We ran r2SCAN meta-GGA on orthorhombic yttrium orthoaluminate and found that its lowest optical phonon at the zone centre (negative if imaginary) is 130.2 cm⁻¹, its mean electronic relative permittivity is 3.845 and its long-wavelength refractive index (mean over directions) is 1.961. In the lab, it shows an electronic permittivity of 3.625 (orthorhombic distorted perovskite (Pbnm), single crystal, along b, 300 K, spectroscopic ellipsometry) and a refractive index of 1.95.